Calculated properties

- NaMg2AlS4 in I-42m, +2.4% biaxial strain in the (100) plane: DSH calculated lowest direct bandgap 5.492 eV
- TiGeO4 in #119, -2.4% biaxial strain in the (110) plane: HSE06 calculated lowest direct bandgap 4.281 eV, E(ε) − E(0) 11.51 meV per atom, mean biaxial stress (tension positive) -7.137 GPa
- ordered Hf0.5Ti1.5GeC3 in #156: PET-MAD-S 1.6+D3(BJ) (machine-learned potential) (remark: without LO-TO splitting) ω_max(Γ) 745 cm^-1
- CuNiP2 in #164: RPA@r2SCAN enthalpy of formation -0.1 eV atom⁻¹
- SrLiP in #194: r2SCAN enthalpy of formation -1.2 eV atom⁻¹
- Cs2GeCl5I in #107, +0.75% biaxial strain in the (110) plane: BEEF-vdW mean atomic volume 36 Å³/atom
- SnCl3 in #12: r2SCAN+D3(BJ) (remark: without LO-TO splitting) ω_max(Γ) 379 cm^-1
- tetragonal calcium tungsten oxide, +1.5% uniaxial strain along [001]: r2SCAN mean atomic volume 13 Å³/atom [measured: unstrained CaWO4 (I41/a): volume = 13.03 Å³/atom (diffraction)]
- Pb6ZnSe7 in I4/mmm: r2SCAN lowest zone-center optical phonon frequency (negative if imaginary) -118.7 cm^-1
- ZnCu2Au in #123: HISS (remark: without LO-TO splitting) ω_max(Γ) 194 cm^-1
- magnesium germanium nitride in #122: HSE06 calculated lowest direct bandgap 4.054 eV, reciprocal of the direction-averaged inverse hole effective mass 0.580 m0 [measured: MgGeN2 (Pna21): band gap = 4.28 eV (film, optical transmittance)]
- ScLiK2I3Br3 in #8: PBEsol (remark: doubtful) reciprocal of the direction-averaged inverse hole effective mass 1.226 m0